Simulation summary

SnGeS3Se in Ima2, #46; r2SCAN; volume 22.6 Å³/atom
Mo6PbSe4S4 in P-1, #2, -0.5% biaxial strain in the (001) plane; PBE; volume 20.5 Å³/atom
ZrN (zirconium nitride) in P63/mmc, #194, +1.5% biaxial strain in the (10-10) plane; PBE; volume 12.4 Å³/atom; vs lab value: unstrained ZrN (Fm-3m): volume 11.99 Å³/atom (diffraction)
perovskite magnesium metagermanate, +1% biaxial strain in the (001) plane; PBEsol; volume 9.4 Å³/atom; vs lab value: unstrained MgGeO3 (C2/c): volume 10.88 Å³/atom (293 K, diffraction)
B2 MnRh; SCAN; volume 13.6 Å³/atom; vs lab value: volume 14.20 Å³/atom (diffraction)
GaB3N2P2 in Amm2, #38; PET-OMat-S (machine-learned potential); volume 10.6 Å³/atom
Ge2As2Te5 in P-3m1, #164, +2.4% biaxial strain in the (0001) plane; rev-vdW-DF2; volume 29.0 Å³/atom
TiO2 (titanium dioxide) in C2, #5; PBEsol; volume 24.7 Å³/atom; vs lab value: TiO2 (P42/mnm): volume 10.39 Å³/atom (300 K, diffraction)
CaZrTa2O8 in C2, #5, -1.5% biaxial strain in the (100) plane; PBEsol; volume 11.4 Å³/atom
Al6P4SbAs in Cm, #8; MACE-MPA-0+D3(BJ) (machine-learned potential); volume 21.7 Å³/atom
CdZnSn2O6 in R3, #146; MACE-MPA-0 (machine-learned potential); volume 12.7 Å³/atom
CuIn in Pm-3m, #221; PBE; volume 17.7 Å³/atom
Ca5CdO6 in Cm, -1.5% uniaxial strain along [100]; PBEsol; volume 15.8 Å³/atom
ZrSiS4 in Cmmm, #65; PBE; volume 20.2 Å³/atom
TiCu in P-6m2, #187, at 10 GPa; PBEsol; volume 12.8 Å³/atom; vs lab value: TiCu (P4/mmm) at ambient pressure: volume 14.08 Å³/atom (diffraction)
In2Ga3AlAs6 in P3m1, #156; LDA; volume 24.0 Å³/atom
InGaAlN3 in P3m1, #156; PBEsol; volume 12.4 Å³/atom
CrTaC2 in R-3m, #166, spins alternating (11-20) planes; PBEsol; volume 9.8 Å³/atom
BaSrTi2O6 in Fm-3m; PET-OMat-S+D3(BJ) (machine-learned potential); volume 12.5 Å³/atom
Zr2SiN3 in P-3m1, #164; rev-vdW-DF2; volume 10.7 Å³/atom
Si5C4Ge in P3m1, at 12 GPa; r2SCAN; volume 11.1 Å³/atom
HfTi3Si8 in C222, -1% biaxial strain in the (001) plane; LDA; volume 13.8 Å³/atom
BaSnHf2O6 in P4/mmm, at 2 GPa; LDA; volume 13.6 Å³/atom
HfTiO2S2 in Cmmm, #65, at 4 GPa; PBEsol; volume 14.8 Å³/atom